ordered Sn0.2Ge0.8Se0.2Te0.8 (space group No. 160) was studied in HSEsol, where its calculated electronic band gap equals 0.67 eV.
Within r2SCAN, barium zirconium vanadium oxide (Ba4Zr3VO12) (space group No. 123) is found to have a maximum atom-resolved spin moment of 0.980 μB.
A two-dimensional crystal of S3Se3SnW2 was studied in PBE, where its DOS within ~0.2 eV of E_F equals 0.518 states/eV per atom.
Within RPBE, InBSb2 (space group P-4m2) (remark: doubtful) is found to have a DOS within ~0.2 eV of E_F of 0.106 states/eV per atom.
L21 Co2SnTi was studied in PBE, where its maximum atom-resolved spin moment equals 1.068 μB, its Poisson's ratio (Voigt–Reuss–Hill average) equals 0.298, its v_L (polycrystal) equals 5.676 km s⁻¹, its S-wave velocity of the polycrystalline material equals 3.046 km s⁻¹ and its θ_D from the mean sound velocity equals 419.0 K. When Co2SnTi (Fm-3m) is measured, the ordered moment is 1.03 μB (for Co, Moment per Co).
Within PBEsol, ordered Ba0.5Sr0.5TiO3 (space group No. 8) ((001)-plane biaxial strain: +3%) is found to have a lowest ω_opt(Γ) (< 0 if imaginary) of 82.71 1/cm, an average electronic part of the relative permittivity of 5.655 and an isotropically averaged refractive index n(λ → ∞) of 2.378. In the lab, Ba0.5Sr0.5TiO3 (alloy, Pm-3m) shows an electronic permittivity of 5.37 (298 K, square of refractive index, film deposited at 0% OMR, refractive index squared) and a refractive index of 2.45 (film, at 470 nm, 298 K).
Within PBEsol, LaAuCdCu intermetallic (space group No. 216) (6 GPa) is found to have a DOS within ~0.2 eV of E_F of 0.842 states/eV per atom and a mean Fermi velocity ⟨v_F⟩ of 4.692 10⁵ m/s.
Pb2GeSe3 (space group P-3m1) was studied in r2SCAN, where its calculated E_g (direct) equals 0.270 eV.